r2SCAN+rVV10 run on Mn₃SiSe₅ (space group I-4m2) finished: volume per atom = 21.4 Å3/atom
PBEsol run on Fe3SiC (space group Cmcm) finished: volume per atom = 9.8 Å3/atom
HSE06 run on BaGe₂ (space group P4₃32) finished: volume per atom = 27.9 Å3/atom [experiment: BaGe2 (I41/amd): volume = 27.76 Å³/atom (diffraction)]
r2SCAN+U run on NiLuO₃ (space group Pnma) finished: volume per atom = 10.3 Å3/atom [experiment: NiLuO3 (P21/c): volume = 10.31 Å³/atom (diffraction)]
r2SCAN run on hexagonal ReB₂ finished: volume per atom = 9.1 Å3/atom [experiment: volume = 9.08 Å³/atom (diffraction)]
r2SCAN run on Fe₁₆Ti₃Zr₄Sc (space group P3m1) finished: volume per atom = 14.3 Å3/atom
r2SCAN run on Nb2MoZn6 (space group P3m1) finished: volume per atom = 14.3 Å3/atom
r2SCAN run on IrNi₂Cr (space group Pnma) finished: volume per atom = 12.0 Å3/atom